First-principles data

[PBEsol+DMFT] ZrNi4Au (F-43m): calculated band gap = 0.00 eV
[DFT-HSE06] Ta2Ru2IrCo3 (#12): calculated band gap = 0.00 eV
[r²SCAN+D3(BJ)+SOC] Ga2AlTe3 (#12), -2.4% uniaxial strain along [010]: calculated band gap = 1.57 eV
[DFT-HSE06] ordered Mo0.25W0.75Te2 (#187): calculated band gap = 1.41 eV
[HSE06+D3(BJ)] stibnite antimony(III) sulfide: calculated band gap = 1.83 eV; vs observed: band gap 1.7 eV (orthorhombic stibnite, single crystal, optical absorption)
[DFT-r2SCAN] La3NOS2 (C2/m), +0.75% shear strain between [100] and [010]: calculated band gap = 2.28 eV
[M05] AuLaO2 (#166): calculated band gap = 4.56 eV
[DFT-r2SCAN] Sr2PtH4 (I4/mmm): calculated band gap = 1.28 eV
[evGW0@PBEsol] BeCN2 (I-42d), at 6 GPa: calculated band gap = 6.86 eV
[r²SCANh] PbSn4SeTe4 (#107), +2% biaxial strain in the (100) plane: calculated band gap = 0.45 eV
[PBE0@PBE] LiSrAs (#187), on the lattice of LiBaAs: calculated band gap = 1.65 eV
[r²SCAN+SOC] Hf3S3SeTe2 (#157), +1.12% shear strain between [11-20] and [0001]: calculated band gap = 0.22 eV